Task: estimate the PBE0@PBE result for the (100) surface of SnSi2 (I-4m2) (6.1 Å film, hydrogen-capped).
Answer: conduction band minimum below the vacuum level 3.0 eV

Task: estimate the DFT (PBEsol) result for the (110) surface of B2 RuTi (Pm-3m) (8.7 Å film) (remark: doubtful: it includes the strain energy of another functional's geometry).
Answer: surface formation energy 2.8 J/m2

Task: estimate the DFT (r2SCAN) result for VTiCN (P4/mmm, tetragonal).
Answer: electronic density of states near the Fermi level (within about 0.4 eV) 0.517 states/eV per atom

Q: What does vdW-DF-cx give for C replacing N (site 2 of 3) in TiZrHfN$_3$ (C2, monoclinic) (1 in 15) (remark: doubtful: it includes the strain energy of another functional's geometry)?
A: The energy of substitution is 2.1 eV.

Q: What does DFT (r2SCAN) give for a neutral O vacancy (1-fold site) in α-VSO5 (P4/n) (28-atom cell) (remark: doubtful: two programs disagree under PBEsol)?
A: The maximum local spin moment is 2.032 Bohr magnetons.

Q: What does MACE-MPA-0 (machine-learned potential) give for the Co$_2$Pd(10-10) surface (P-3m1, trigonal) (9.1 Å film)?
A: The surface formation energy is 1.9 J/m2.

Q: What does DFT (PBE) give for a slab model of the (100) surface of dimanganese arsenide (about 7 Å thick, with Cu for the outermost Mn)?
A: The electronic density of states near the Fermi level (within about 0.2 eV) is 0.669 states/eV per atom, the DOS spin polarization near E$_F$ is 11.05 % and the maximum local spin moment is 3.160 Bohr magnetons.

Task: estimate the DFT (PBEsol) result for the Cd$_2$SeTe(11-20) surface (P3m1, trigonal) (4.4 Å film) (remark: doubtful: it includes the strain energy of another functional's geometry).
Answer: surface formation energy 0.2 J/m2

Task: estimate the HSE06@PBE result for the (010) surface of AlNbO4 (Cmmm) (9.7 Å film).
Answer: valence band maximum below the vacuum level 8.2 eV

Task: estimate the DFT (LDA) result for the Al$_2$B$_3$P$_5$(010) surface (Cm, monoclinic) (3.4 Å film).
Answer: valence band maximum below the vacuum level 5.8 eV

Q: What does DFT (PBE) give for the FeB-type titanium monosilicide(010) surface (Pnma, orthorhombic) (5.5 Å film)?
A: The electronic density of states near the Fermi level (within about 0.2 eV) is 0.609 states/eV per atom.

Task: estimate the DFT (PBEsol) result for a neutral Ag vacancy (site 2 of 2) in Cu$_3$Ag$_2$Se$_4$ (P-43m, cubic) (36-atom cell, from the pure elements).
Answer: formation enthalpy -0.1 eV

Experimentally, Al2O3 (R-3c) has a mean surface energy of 1 J/m² (from equilibrium with liquid nickel, sessile drop).
Task: estimate the WC result for the (0001) surface plane of corundum (aluminum oxide) (4.3 Å film) (remark: doubtful: it includes the strain energy of another functional's geometry).
Answer: surface formation energy 2.2 J/m2

Task: estimate the DFT (PBEsol) result for B$_2$AsSb (P-4m2, tetragonal).
Answer: mean atomic volume 16 Å3/atom

Task: estimate the DFT (PBE) result for the rock-salt scandium antimonide(001) surface (11.8 Å film).
Answer: WF 4.3 eV

Q: What does DFT (LDA) give for a slab model of the (10-10) surface of manganese antimonide (about 10 Å thick, with As for the outermost Sb)?
A: The magnetization M is 1.5 μB per atom.

Task: estimate the DFT (PBE) result for the CuNiTi(110) surface (I4mm, tetragonal) (6.6 Å film).
Answer: ⟨d$_{NN}$⟩ 2.492 Å, z$_{max}$ − z$_{min}$ of the slab's atomic positions 4.468 Å and min. internuclear distance 2.408 Å

Q: What does DFT (PBE) give for a neutral K vacancy in V$_2$MnK$_2$O$_7$ (P-42$_1$m, tetragonal) (24-atom cell)?
A: The theoretical largest gap near E$_F$ is 0.710 eV and the theoretical ε(lowest unoccupied) − ε(highest occupied) is 0.205 eV.

Measurements on WO2 (P21/c) find a volume of 11.09 Å³/atom (diffraction).
Task: estimate the DFT (PBE) result for rutile tungsten dioxide.
Answer: mean atomic volume 11 Å3/atom

Task: estimate the DFT (PBEsol) result for a neutral O vacancy in RuO2 (P42/mnm) (24-atom cell).
Answer: electronic density of states near the Fermi level (within about 0.4 eV) 0.697 states/eV per atom

Task: estimate the PW91 result for the Sn$_4$CuAu$_3$(100) surface (C2/m, monoclinic) (16.5 Å film).
Answer: surface formation energy 0.9 J/m2

Q: What does DFT (PBE) give for the Al$_4$SiO$_8$(001) surface (C2/m, monoclinic) (7.4 Å film)?
A: The surface formation energy is 1.5 J/m2.

In experiments on C (graphene, P6/mmm), the ionisation energy is 4.6 eV (monolayer).
Task: estimate the DFT (r2SCAN) result for a freestanding sheet of carbon (R-3m, rhombohedral) (2 layers).
Answer: valence band maximum below the vacuum level 4.3 eV

Q: What does LDA (VWN) give for a freestanding sheet of InSbSe$_3$ (R3m, rhombohedral) (1 layer) (remark: doubtful: it includes the strain energy of another functional's geometry)?
A: The energy of cleavage is 0.3 J/m2.